In the lab, Ba1 O7 Te2 Zn1 (Ama2) at ambient pressure shows a volume of 14.12 Å³/atom (296 K, diffraction). According to BEEF-vdW, Ba1 O7 Te2 Zn1 (Ama2) (at 2.5 GPa) has an average volume per atom of 14.5 Å³ per atom. At the PET-OMAD-S (machine-learned potential) level, tantalum carbide (Ta₃C₂) (R-3c) shows an elastic modulus C44 of 170.2 GPa, a Poisson's ratio from the Hill-averaged bulk and shear moduli of 0.257, a longitudinal wave speed c_L in a polycrystal of 5.673 km/s, a v_t (polycrystal) of 3.243 km/s and a Debye temperature from elastic constants of 461.2 K. At the PET-OMAD-S (machine-learned potential) level, Ag4ICl3 (Pm-3m) shows a bulk elastic modulus of 51 GPa. According to r2SCAN+SOC, Cd3 S1 Te2 (P6₃mc) has a calculated E_g (direct) of 0.358 eV. At the HSE06+D3(BJ) level, I1 N1 Sn1 (P4/nmm) (lattice fixed to that of CeNI) shows a calculated band gap E_g of 0.00 eV. At the MACE-MPA-0+D3(BJ) (machine-learned potential) level, Br4 S4 Ti1 Zr1 (C2) (remark: without LO-TO splitting) shows a highest-frequency Γ mode without LO–TO splitting of 553 1/cm. According to rSCAN, IrPdCuGa intermetallic (F-43m) (-2% isotropic strain within the (001) plane) has an average volume per atom of 13.4 Å³ per atom. At the PBE0-1/3 level, Li2 Pb1 S1 Se2 (Cmc2₁) (remark: without LO-TO splitting) shows a highest-frequency Γ mode without LO–TO splitting of 343 1/cm.